{"formula": "thortveitite-type Cd₂As₂O₇", "sg": "C2/m", "case": "chlorine substitutional on oxygen (site 2 of 3), 1 in 21", "xc": "PBE+D3(BJ)", "remark": "doubtful: it includes the strain energy of another functional's geometry", "substitution energy [eV]": 1.7}
{"formula": "MgV₂O₆", "sg": "C2/m", "xc": "DFT (PBEsol)", "shortest distance between two atoms [Å]": 1.632}
{"formula": "Ti3Co3Si2Ge", "sg": "P-6", "xc": "DFT (PBE)", "volume [Å³/atom]": 13}
{"formula": "Zr₆CN₃", "sg": "R3", "case": "neutral vacancy on the nitrogen sublattice (site 2 of 3), 30-atom cell, from the pure elements", "xc": "DFT-LDA", "remark": "doubtful: it includes the strain energy of another functional's geometry", "formation energy [eV]": 4.6}
{"formula": "IrPt", "sg": "P4/mmm", "xc": "LDA (VWN)", "resistivity times mean free path, ρλ (along c) [10⁻¹⁶ Ω m²]": 3.564}
{"formula": "ZrPt3Se8", "case": "sheet", "xc": "DFT (PBEsol)", "ionization potential [eV]": 5.4}
{"formula": "Sr₂SnZrO₆", "sg": "I4/m", "xc": "r2SCAN meta-GGA", "volume [Å³/atom]": 14}
{"formula": "ZnSiCS", "sg": "R3m", "case": "isolated sheet, 3 layers", "xc": "PBE+D3(BJ)", "mean distance to the nearest neighbour [Å]": 1.954, "height between the outermost atoms [Å]": 14.99, "mean spacing of the layers [Å]": 5.910}
{"formula": "tetragonal SiS2", "sg": "I-42d", "case": "(110) surface, 13.4 Å film", "xc": "HSE06 hybrid DFT", "theoretical smallest direct gap [eV]": 3.561}
{"formula": "LaThIr₆B₄", "sg": "P6/mmm", "xc": "DFT (PBEsol)", "bulk modulus [GPa]": 262}
{"formula": "ThOs₂Si₂(100)", "sg": "I4/mmm", "case": "8.4 Å film", "xc": "r2SCAN meta-GGA", "work function [eV]": 4.3}
{"formula": "HfSiC₂", "sg": "R3m", "xc": "PBE0@PBE", "theoretical band gap [eV]": 2.7}
{"formula": "TaC", "sg": "P6₃mc", "case": "neutral vacancy on the carbon sublattice (site 3 of 3), 36-atom cell, Ta-rich", "xc": "PET-MAD-S 1.6 (machine-learned potential)", "formation energy [eV]": 1.6}
{"formula": "4H-SnS₂", "xc": "DFT-LDA", "theoretical band gap [eV]": 0.8, "experimental value": "band gap = 2.22 eV (4-layer polytype, optical absorption)"}
{"formula": "ordered Al₀.₅In₀.₅P₀.₅As₀.₅", "sg": "Pm", "xc": "DFT (PBEsol)", "hole mass (harmonic mean over directions) [m_e]": 0.179, "energy of mixing from In2PAs and Al2PAs in the Pm structure [meV/atom]": 10.71}
{"formula": "Ga₂AlPAs₂", "sg": "P3m1", "xc": "PET-OMAD-S (machine-learned potential)", "lowest optical phonon at the zone centre (negative if imaginary) [cm⁻¹]": 51.82}